Computed values

ε-FeSi (P213) by DFT-r2SCAN → atomic volume 10.9 Å^3/atom
NaLiHf2Ge2 (P-4m2) by DFT-PBE → atomic volume 19.0 Å^3/atom
Ti-Pt compound TiPt$_3$ (I4/mmm, No. 139) by DFT-r2SCAN → atomic volume 15.1 Å^3/atom [observed: TiPt3 (P-3m1): volume = 14.61 Å³/atom (diffraction)]
ThAuGe (thorium gold germanide) (P6$_3$/mmc, No. 194) by r2SCAN+rVV10 → atomic volume 22.7 Å^3/atom
Pt-Au-Sn compound Pt$_5$AuSn$_2$ (I4mm, No. 107) by DFT-r2SCAN → atomic volume 16.6 Å^3/atom
As$_3$Pd$_2$Se (P2$_1$, No. 4) by DFT-r2SCAN → atomic volume 18.8 Å^3/atom
K$_4$N$_2$O$_7$ (Cm, No. 8) by DFT-r2SCAN → atomic volume 15.4 Å^3/atom
Rh$_4$H$_3$ (rhodium hydride) (Pm-3m, No. 221) by r2SCAN+rVV10 → atomic volume 8.9 Å^3/atom
SiC (Pnnm) by DFT-r2SCAN → atomic volume 10.5 Å^3/atom [observed: SiC (R3m): volume = 10.33 Å³/atom (diffraction)]
OsZn$_2$H$_6$ (osmium zinc hydride) (P2$_1$/c, No. 14) by DFT-r2SCAN → atomic volume 8.7 Å^3/atom
Tc$_2$H (technetium hydride) (P-3m1, No. 164) by r2SCAN+rVV10 → atomic volume 10.0 Å^3/atom
LiMgCl$_3$ (lithium magnesium chloride) (P-31m, No. 162) by r2SCAN+rVV10 → atomic volume 22.3 Å^3/atom
LiZnGa9TeO18 (P3) by DFT-r2SCAN → atomic volume 9.8 Å^3/atom
MoIrSi (molybdenum iridium silicide) (Pnma, No. 62) by DFT-r2SCAN → atomic volume 14.2 Å^3/atom
RaNiSi (radium nickel silicide) (Pnma, No. 62) by DFT-r2SCAN → atomic volume 26.2 Å^3/atom
CoNi2Cu2 (R-3m) by DFT-r2SCAN → atomic volume 10.9 Å^3/atom
Sc3RhO6 (R-3) by DFT-r2SCAN → atomic volume 11.6 Å^3/atom
Y$_2$CoGe$_2$ (yttrium cobalt germanide) (C2/m, No. 12) by DFT-r2SCAN → atomic volume 19.8 Å^3/atom
Y$_2$Th$_2$Ni$_8$H (yttrium thorium nickel hydride) (P-4m2, No. 115), no spin by DFT-r2SCAN → atomic volume 15.9 Å^3/atom
MgOsSi (magnesium osmium silicide) (Pnma, No. 62) by DFT-PBEsol → atomic volume 14.7 Å^3/atom
Rh$_2$SnSi (rhodium tin silicide) (Pmmn, No. 59) by DFT-r2SCAN → atomic volume 16.4 Å^3/atom
La-Cu-Bi compound LaCuBi$_2$ (Cmcm, No. 63) by DFT-r2SCAN → atomic volume 29.3 Å^3/atom
GaS (R-3m) by HSE06+D3 → atomic volume 20.9 Å^3/atom [observed: GaS (P63/mmc): volume = 21.57 Å³/atom (diffraction)]
O$_4$SbTl$_3$ (P2/c, No. 13) by r2SCAN+rVV10 → atomic volume 18.1 Å^3/atom
antiperovskite InNSc$_3$ (Pm-3m, No. 221) by DFT-r2SCAN → atomic volume 17.7 Å^3/atom [observed: volume = 17.60 Å³/atom (diffraction)]
NaInS2 (R-3m) by DFT-r2SCAN → atomic volume 20.9 Å^3/atom [observed: volume = 20.76 Å³/atom (diffraction)]
Ca-Pd compound CaPd$_3$ (R-3m, No. 166) by DFT-r2SCAN → atomic volume 18.3 Å^3/atom
CuAlTe2 (Pmc21) by DFT-r2SCAN → atomic volume 27.4 Å^3/atom
AgBiW$_2$O$_8$ (silver bismuth tungsten oxide) (I-4, No. 82) by DFT-r2SCAN → atomic volume 13.5 Å^3/atom
La-Lu compound La$_3$Lu (Pm-3m, No. 221) by DFT-PBE → atomic volume 35.0 Å^3/atom
CsAu2Sn2 (C2/m) by DFT-r2SCAN → atomic volume 32.8 Å^3/atom
Ca$_2$InN (calcium indium nitride) (P6$_3$/mmc, No. 194) by r2SCAN+rVV10 → atomic volume 22.7 Å^3/atom [observed: Ca2InN (Cmcm): volume = 22.16 Å³/atom (diffraction)]